Simulation summary

At the r2SCAN level, tetragonal barium manganese oxide BaMn₄O₆ (P4̄m2) shows a total magnetic moment per atom of 0.06 μB per atom. At the PBEsol level, rhombohedral B6 N5 P1 (R3) shows a ΔHf of -0.87 eV/atom. At the PBE level, zinc blende SnC (remark: without LO-TO splitting) shows a maximum zone-center phonon frequency (no LO-TO splitting) of 536 cm⁻¹. According to PBE, Er4Mn13B4 (Cmmm) has a ΔHf of 0.10 eV/atom. According to r2SCAN, monoclinic Pd2 S2 Se1 Te1 (Pc) has an a-axis length of 5.716 Å, a b lattice parameter of 5.851 Å, a lattice parameter c of 8.298 Å, a density of 5.789 g/cc, a mean nearest-neighbour (NN) spacing of 2.337 Å and an angle between the a and c axes of the conventional cell of 92.04 degrees. At the PET-OMat-S (machine-learned potential) level, monoclinic ordered CdS₀.₅Se₀.₅ (C2/m) (-0.75% biaxial strain in the (100) plane) shows an elastic strain energy of 0.759 meV per atom and a mean in-plane normal stress in the tension-positive convention of -0.759 GPa. According to rigid-ion Morse (force field), cubic copper oxide Cu₂O (Pn3̄m) (-0.75% uniaxial strain along [001]) has an atomic volume of 13.0 Å^3/atom. When unstrained Cu2O (Pn-3m) is measured, the volume is 12.97 Å³/atom (diffraction). According to SCAN, hexagonal manganese sulfide MnS (P6₃/mmc) (-0.8% uniaxial strain along [11-20]) has a calculated min. direct gap of 1.052 eV. At the revPBE level, a freestanding sheet of Mo1 S1 Se1 (remark: without LO-TO splitting) shows a maximum zone-center phonon frequency (no LO-TO splitting) of 422 cm⁻¹. At the SevenNet-0 (machine-learned potential) level, delafossite AgAlO2 (R-3m) shows a single-crystal elastic constant C44 of 15.09 GPa and a Poisson's ratio from the Hill-averaged bulk and shear moduli of 0.345. According to PBE, Fe2Pt3Pd3 (P4mm) (-1.5% biaxial strain in the (001) plane) has an a-axis length of 3.839 Å, a lattice parameter c of 7.943 Å, a density of 14.42 g/cc, a mean nearest-neighbour (NN) spacing of 2.714 Å, a shortest Pd nearest-neighbour distance of 2.714 Å and a longest Pd bond length in the first coordination shell of 2.767 Å. At the SevenNet-0 (machine-learned potential) level, rhombohedral ruthenium vanadium oxide RuVO₃ (R3c) (remark: not the ground state; doubtful: it relaxed to a cell whose proportions differ from the given one's by over 8%) shows a bulk modulus B0 of 199 GPa. According to PBEsol, orthorhombic C1 Hf1 N2 Ti2 (Immm) (-1.6% biaxial strain in the (100) plane) has an a-axis length of 3.095 Å, a b lattice parameter of 4.320 Å, a lattice parameter c of 9.023 Å, a density of 8.651 g/cc, a mean nearest-neighbour (NN) spacing of 2.147 Å and a shortest N nearest-neighbour distance of 2.149 Å. At the PBEsol level, cubic tin phosphide Sn₃P₂ (Pn3̄m) (on the lattice of Zn3P2) (remark: doubtful) shows a density of states N(E) averaged over approximately EF ± 0.2 eV of 0.349 states/eV per atom. At the PET-MAD-S 1.6 (machine-learned potential) level, Ru4Sn3Si (R3) shows a single-crystal elastic constant C44 of 56.69 GPa. According to rSCAN, A15 Mo₃Ga (+1.5% uniaxial strain along [001]) has a density of states N(E) averaged over approximately EF ± 0.2 eV of 0.434 states/eV per atom.